Calculations on BeCu₂₄Dy₄Na₃O₃₂ (R3) with r2SCAN+U (remark: 4f moments left out) yield a maximum on-site magnetic moment of 0.59 μB, a magnetisation μ_0M of 0.00 T and an energy gain of the FM state over the most stable alternative spin configuration of -53 meV per magnetic atom.
With the study of adsorption in HSE06 (starting from r2SCAN's structures), we obtain for the trirutile zinc tantalate (100) surface (slab: large) an OH adsorption energy (HSE06) of 1.91 eV.
Calculations on B₃C₃Sc (P6̄2m) (start: r²SCAN) with G₀W₀@r2SCAN yield a min. E_g^dir (G0W0, r2SCAN start) of 1.43 eV and an energy difference between the lowest direct and fundamental quasiparticle gaps (G₀W₀, r²SCAN starting point) of 0.40 eV.
Calculations on BaCdSe2 (Pnma) with LAK yield a ρ_calc of 5.26 g/cc.
Calculations on GeTeTh (Imm2) with DFT-r2SCAN yield a volume per atom of 27.5 A^3/atom.
With r2SCAN+U, we obtain for Ba₃CaFe₆La₂O₁₆ (P4mm) a volume per atom of 13.1 A^3/atom.
With DFT-HSE06, we obtain for CaO₄SiZn (Pnma) a theoretical smallest direct band-gap energy E_g,dir of 5.14 eV.
With r2SCAN+rVV10, we obtain for SrPH (R3m) a volume per atom of 20.6 A^3/atom.
With r2SCAN+rVV10, we obtain for the niobium molybdenum technetium sulfide Nb₃Mo₁₈Tc₄S₄₇ (Cm) (remark: the magnetic order is undecided) a maximum on-site magnetic moment of 0.69 μB, a magnetisation μ_0M of 0.03 T and an energy gain of the FM state over the most stable alternative spin configuration of 0.0 meV per magnetic atom.
Calculations on the (100) face of tantalum vanadium oxide TaVO₅ (Pnma) (slab: large) with the study of adsorption in HSE06 (starting from r2SCAN+rVV10's structures) yield a CO adsorption energy (HSE06) of -0.39 eV.
Calculations on the barium cadmium silicide Ba₃CdSi₂ (P2₁/c) with DFT-HSE06 yield a volume per atom of 39.9 A^3/atom.
With DFT-r2SCAN, we obtain for the Ti-Pd-Pt compound TiPdPt₂ (P4/mmm) a ΔH_f of -0.85 eV per atom.
With r2SCAN+U, we obtain for the magnesium vanadium oxide Mg₆VO₈ (Fm3̄m) a ρ_calc of 3.64 g/cc and an energy relative to competing phases of 25 meV atom⁻¹.
With DFT-PBEsol, we obtain for AgAsSe₂ (P1̄) a volume per atom of 23.8 A^3/atom. When AgAsSe2 (R-3m) is measured, the volume is 22.54 Å³/atom (diffraction).
Calculations on the strontium platinum telluride SrPtTe (P2₁3) with DFT-r2SCAN yield a net magnetic moment μ of 0.00 μ_B/atom.
With r2SCAN+rVV10, we obtain for BiH₂LiO₄ (P2₁/c) a ρ_calc of 6.30 g/cc, an energy relative to competing phases of -4 meV atom⁻¹ and an E_coh of 3.82 eV per atom.
Calculations on the indium tantalum sulfide InTa₃S₆ (R32) with r2SCAN+rVV10 yield a volume per atom of 22.1 A^3/atom.
Calculations on TaNiAl (Cmcm) with DFT-r2SCAN yield an rms electron velocity at the Fermi level of 2.20 10⁵ m/s.
Calculations on the (212) face of Ti-Mo-Au compound TiMo₂Au (P4₂/mmc) with DFT-r2SCAN yield a vacuum work function of 4.27 eV.
With DFT-r2SCAN, we obtain for the cesium scandium telluride CsSc₈Te₁₀ (Pmm2) a shear modulus μ of 18 GPa and a modulus of elasticity of 45 GPa.
Calculations on LiMnO₄ (lithium permanganate) (C2/m) with r2SCAN+rVV10 yield a ρ_calc of 2.78 g/cc, an energy relative to competing phases of 200 meV atom⁻¹ and an E_coh of 4.22 eV per atom.
Calculations on MoSe₂ (molybdenum(IV) selenide) (P6̄m2) with r2SCAN+rVV10 yield a theoretical bandgap energy of 1.34 eV. As measured, MoSe2 (P-6m2) has an optical gap of 1.64 eV (film, 1 layer, 12 K, micro-photoluminescence).
With r2SCAN+U, we obtain for CuCoAl2O6 (R3) a net magnetic moment μ of 0.00 μ_B/atom.
Calculations on the magnesium zinc oxide Mg₂ZnO₃ (C2/m) with r2SCAN+rVV10 yield a theoretical bandgap energy of 3.89 eV.
With DFT-r2SCAN, we obtain for Mg2Ti2C (P-3m1) a ΔH_f of -0.46 eV per atom.
Calculations on the Hf₃N₂P₂ (0001) surface (R3̄m) (slab: large) with DFT-r2SCAN yield an adsorption energy of CO calculated with the r²SCAN functional of -0.53 eV.
With DFT-r2SCAN, we obtain for Ba₂In₂O₃Sc₈Si₂ (I4/mmm) a net magnetic moment μ of 0.00 μ_B/atom.
Calculations on cubic perovskite lead(II) titanate with DFT-r2SCAN yield a theoretical bandgap energy of 1.92 eV.
With DFT-r2SCAN, we obtain for the (110) surface of L12 Ni3Pd (Pm-3m) a surface energy per unit area of 2.11 J m⁻².
Calculations on the lanthanum magnesium oxide La₂MgO₄ (Pbam) (ion: Cu, by: interstitial, directions: 1) with HSE06 (on a learned potential's structures, which DFT didn't relax again where its forces were small, with any size correction from that potential's own relaxations, and in HSE06's lattice) yield a lowest barrier to long-range interstitial Cu migration with the HSE06 hybrid functional of 0.99 eV.
With r2SCAN+U, we obtain for the (100) face of Mo₂O₃ (dimolybdenum trioxide) (Pbcn) (on: cation) an energy of adsorption of CO at a metal or metalloid ion site of -1.19 eV, an energy of adsorption of H₂O at a metal or metalloid ion site of -1.30 eV and an E_ads(CO) − E_ads(H₂O) on a metal or metalloid ion of 0.11 eV.
With DFT-r2SCAN, we obtain for the lithium lead cadmium selenide Li₂PbCd₁₃Se₁₆ (I4̄2m) a bulk modulus of 43 GPa.